DFT results

| formula | space group | system | expt. | theory | remark | result |
|---|---|---|---|---|---|---|
| AlYIn2O6 | #156 | 9 GPa | - | PBEsol | doubtful | reciprocal of the direction-averaged inverse hole effective mass 7.484 mₑ |
| delta′-Ti2N | - | +3% biaxial strain in (001), no Poisson relaxation | - | optB88-vdW | - | density of states at the Fermi level 0.480 states/eV per atom |
| ZrO2 | #137 | - | Young's modulus 205 GPa (298 K, partially stabilised with 3 mol% Y2O3); ZrO2 (monoclinic, P21/c): shear modulus 96.3 GPa (polycrystal, 298 K) | PET-OMat-S (machine-learned potential) | - | VRH shear modulus G 58.36 GPa; Hill-averaged Young's modulus 157.0 GPa; single-crystal elastic constant C11 348.4 GPa; single-crystal elastic constant C12 207.1 GPa; single-crystal elastic constant C13 55.67 GPa; single-crystal elastic constant C33 256.1 GPa |
| GeSi2O6 | #21 | under biaxial strain of +1% in the (100) plane | - | HSE06@PBE | - | calculated band gap 6.25 eV |
| HfZrNbS6 | #156 | under biaxial strain of +2.4% in the (0001) plane | - | r2SCAN | - | density of states N(E) averaged over approximately E_F ± 0.2 eV 0.302 states/eV per atom |
| AgWO3 | Pm-3m | - | - | r²SCAN+D3(BJ) | - | density of states N(E) averaged over approximately E_F ± 0.2 eV 0.220 states/eV per atom |
| Mg4As2O9 | #165 | 67% unlike-species pairs, P-3c1 ordering | - | MACE-MPA-0 (machine-learned potential) | - | ΔH_f -2.13 eV/atom |
| GaAl2P3 | #156 | under biaxial strain of -1.6% in the (0001) plane | - | GFN1-xTB (tight binding) | - | E(ε) − E(0) 5.185 meV atom⁻¹; mean in-plane stress σ_∥ (positive = tensile) -2.534 GPa |
| Zr2CoCu | Pm | - | - | PBEsol | - | length of lattice vector a 3.288 Å; length of lattice vector b 4.047 Å; c lattice constant 5.187 Å; mass density 7.712 g/cm³; mean nearest-neighbour distance 2.624 Å; angle β between the conventional lattice vectors a and c 108.0 deg |
| Hg3ZnS2Se2 | #139 | - | - | PET-OMAD-S (machine-learned potential) | - | volume per atom 20.6 Å³ per atom |
| TaTi3Si3Ge | Pm | - | - | PBE | - | calculated band gap 0.00 eV |
| WMo3S3Se5 | #156 | +2.4% biaxial strain in (0001), no Poisson relaxation | - | rev-vdW-DF2 | doubtful: the gap is so narrow that the bands may be inverted | average electron effective mass 0.80 mₑ |
| zinc-blende SiGe | F-43m | - | Si0.5Ge0.5 (diamond-type random alloy, Fd-3m): highest zone-centre phonon 490 cm⁻¹ (film, 300 K, Raman scattering) | AM05 | without LO-TO splitting | highest phonon wavenumber at q = 0 (without LO–TO splitting) 412 cm⁻¹ |
| CdF2 | #136 | - | CdF2 (Fm-3m): refractive index 1.56 (at 589 nm, 298 K); CdF2 (fluorite, Fm-3m): electronic permittivity 2.4 (80 K) | PBE | - | lowest optical phonon frequency at Γ (imaginary shown as negative) 45.19 cm⁻¹; average high-frequency dielectric constant 2.575; static refractive index n(0) averaged over directions 1.605; refractive index difference n_e − n_o 0.044 |
| ordered Zr0.5Hf0.5Cu | #51 | - | - | PET-OMat-S (machine-learned potential) | - | VRH shear modulus G 35.14 GPa; Hill-averaged Young's modulus 96.06 GPa |
| CaLa2S4 | #122 | - | - | PBEsol | - | volume per atom 22.4 Å³ per atom |